PBEsol predicts that SrC2-II [C2/c] has a V/N of 18.7 Å³/atom. Measurements on it find a volume of 19.25 Å³/atom (diffraction).
r2SCAN predicts that MgGa2Te4 [I-4] has a harmonic average of the effective mass of holes over crystal directions of 0.344 mₑ.
r2SCAN gives Sr2CrNbO6 [C2/m] (+2% uniaxial strain along [010]) (remark: not the ground state) a magnetic moment of 0.30 μB/atom.
mBEEF gives MoTa2NbC4 [P4/mmm] a ΔHf of -0.37 eV atom⁻¹.
HISS predicts that HgPb2I4 [C2/m] has a V/N of 53.4 Å³/atom.
r2SCAN predicts that Al2SSe2 [Cc] ((010) biaxial strain, ε = +1%) has a distance from selenium to the furthest atom in its first coordination sphere of 2.449 Å and an out-of-plane strain normal to (010) of -0.560 %.
PBEsol predicts that Ti2CuZn [I4/mmm] has a V/N of 14.2 Å³/atom.
HSE06+D3(BJ) predicts that NbTaS3Te [P3m1] has an electronic density of states near the Fermi level (within about 0.2 eV) of 0.713 states/eV per atom, an elastic stiffness constant C11 of 147.6 GPa, an elastic stiffness constant C12 of 93.59 GPa, an elastic stiffness constant C13 of 13.25 GPa, an elastic stiffness constant C33 of 87.42 GPa and an elastic stiffness constant C44 of -86.91 GPa.
PET-OMat-S (machine-learned potential) predicts that EuC2 [I4/mmm] (+1% biaxial strain in the (001) plane) has a V/N of 17.0 Å³/atom. In experiments on unstrained EuC2 (C2/c), the volume is 18.70 Å³/atom (298 K, diffraction).
rVV10 gives OsC4O4 [Ibam] a V/N of 15.6 Å³/atom. In experiments on OsC4O4 (P21/c), the volume is 15.84 Å³/atom (diffraction).
LAK gives CoPt2Ni [P2/m] (+2.4% biaxial strain in the (001) plane) a calculated bandgap of 0.00 eV.
PET-OMAD-S (machine-learned potential) predicts that Cd5In2S8 [I-4m2] has a V/N of 25.0 Å³/atom.